Simulation summary

crystal & space group & theory & HSE06 lattice thermal conductivity in the a direction at 300 K from the phonon BTE [W/(m·K)] & κ$_{L}$ along b at 300 K (BTE, HSE06) [W/(m·K)] & component of the lattice thermal conductivity tensor along c at 300 K (DFT-HSE06, BTE) [W/(m·K)] & Λ$_{50}$ at 300 K (phonon BTE, HSE06) [nm] & HSE06-BTE average κ$_{lat}$ at 300 K with no isotope scattering [W/(m·K)] & fraction of the scattering of heat-carrying phonons arising from four-phonon (4ph) processes in an HSE06 Boltzmann transport calculation at 300 K [%] & experimental value \\
\hline
Mg$_{6}$S$_{5}$Se & C2/m, monoclinic & HSE06 & 6.02 & 5.67 & 6.07 & 38.1 & 5.92 & 10.4 & - \\
Hf$_{3}$Ni$_{3}$Sb$_{4}$ & I$\bar{4}$3d, cubic & HSE06 & 3.13 & 3.13 & 3.13 & 43.0 & 3.32 & 3.3 & thermal conductivity = 2.7 W/(m K) (polycrystal, 295 K, measured total thermal conductivity) \\